First-principles data

Within HSE06+D3(BJ), Pt2S3Te in C2/m, #12 (remark: doubtful: it includes the strain energy of another functional's geometry) is found to have a ΔH_f of -0.44 eV/atom.
Within PET-OMAD-S (machine-learned potential), Sr4CaZn in P4/mmm is found to have a softest optical mode frequency at q = 0 (negative if unstable) of 39.40 1/cm.
Within TPSS, Mo2CrRhN in P4/mmm is found to have a net magnetization of 0.23 μB/atom.
BP2Sc4 in I4/mmm, #139 was studied in HSE06 hybrid DFT (remark: doubtful: it includes the strain energy of another functional's geometry), where its ΔH_f equals -0.91 eV/atom.
Within GLLB-SC, AlB2N3 in Cm (at 3 GPa) is found to have an electron effective mass of 0.97 m₀.
CdF3Na in R3c, #161 (using the NaHgF3 cell parameters) was studied in HSE06 hybrid DFT, where its theoretical bandgap energy equals 5.43 eV.
Within DFT (PBEsol), AuSbSn in P-43m, #215 (remark: doubtful) is found to have a density of states within about 0.4 eV of the Fermi energy of 0.336 states/eV per atom.
When C2N2Se (Pbca) is measured, the volume is 18.94 Å³/atom (200 K, diffraction). Within rVV10, C2N2Se in Cmce, #64 is found to have a volume of 20.3 A^3/atom.
Hg5ZnS3Se3 in P3m1 was studied in HSE06 hybrid DFT, where its theoretical minimum direct band gap equals 0.236 eV.
Within HSE06 hybrid DFT, B7NP6 in I-4m2, #119 is found to have a theoretical bandgap energy of 1.35 eV.
Within r2SCAN meta-GGA, Ga5In2P7 in R3m, #160 (+3% strain applied along the [0001] axis) is found to have an electron effective mass of 0.10 m₀.
Within r2SCAN+D3(BJ), F6NO2Ta in C2/m, #12 (remark: doubtful) is found to have a volume of 13.3 A^3/atom.